DFT results

Ca4ZnIn in P4/mmm
functional: PBEsol
remark: without LO-TO splitting
highest-frequency Γ mode without LO–TO splitting: 179 cm^-1

Sc2Ga in I4/mmm
functional: HSE06
formation energy per atom: -0.45 eV/atom

LiZnCl3 in Cmc21
functional: HSE06+D3(BJ)
formation energy per atom: -1.64 eV/atom

AgScZr2 in Pmm2
functional: r2SCAN
remark: doubtful
electron-phonon mass enhancement parameter λ: 1.814
electron mean free path at 300 K: 1.745 nm

LaBiRuAlO6 in R3
functional: r2SCAN
net spin moment: 0.10 μB per atom

Nb5V3Au4 in P1
functional: HSE06
remark: doubtful: the cell and its end members may not have kept one structure
energy of mixing ΔE_mix (reference states: V2Au and Nb2Au, both in space group C2/m): 9.911 meV per atom

AgZnIn in F-43m
functional: r2SCAN
V/N: 21.0 A^3/atom

SrCa3Pt in Pm-3m
functional: PBEsol
orientationally averaged unscreened plasma frequency: 3.361 eV
ρ0λ averaged over transport directions: 22.00 10⁻¹⁶ Ω m²
Poisson's ratio (Voigt–Reuss–Hill average): 0.268
isotropic aggregate VP: 3.740 km/s
S-wave velocity of the polycrystalline material: 2.106 km/s
ΘD (elastic): 211.3 K

Li2PbGeS4 in I-42m
functional: GW (G0W0@r2SCAN)
remark: doubtful: the result may have an error that comes from the set-up or the analysis
calculated E_gap: 3.05 eV
lab value: optical gap 2.41 eV (reported as an indirect gap, at an unstated temperature)

B4P3N in Imm2, (010) plane strained biaxially by +3%
functional: rVV10
elastic strain energy: 43.49 meV per atom
avg. in-plane stress (+ = tension): 14.45 GPa

Mg4ClF7 in Pm
functional: r2SCAN+D3(BJ)
remark: doubtful: it includes the strain energy of another functional's geometry
formation energy per atom: -3.51 eV/atom

LaCu in Pnma
functional: PET-OMAD-S (machine-learned potential)
remark: doubtful: it relaxed to a cell whose proportions differ from the given one's by over 8%
Hill shear modulus: 13.66 GPa
Young's modulus (Voigt–Reuss–Hill average): 38.03 GPa
Poisson's ratio (Voigt–Reuss–Hill average): 0.392
isotropic aggregate VP: 3.262 km/s
S-wave velocity of the polycrystalline material: 1.376 km/s
ΘD (elastic): 162.2 K

TiVGe in I4/mmm, -0.5% uniaxial strain along [100]
functional: r2SCAN+SOC
average DOS within approximately ±0.2 eV of the Fermi level: 0.519 states/eV per atom

MgTaIr2 in P4/mmm
functional: LDA
remark: doubtful: it includes the strain energy of another functional's geometry
formation energy per atom: -0.50 eV/atom

CuAlSi2O6 in R32
functional: SevenNet-0 (machine-learned potential)
remark: without LO-TO splitting
highest-frequency Γ mode without LO–TO splitting: 821 cm^-1

Sc6Ga2N in Fm-3m
functional: PET-OMat-S (machine-learned potential)
isotropic aggregate VP: 6.188 km/s
S-wave velocity of the polycrystalline material: 3.732 km/s
ΘD (elastic): 459.9 K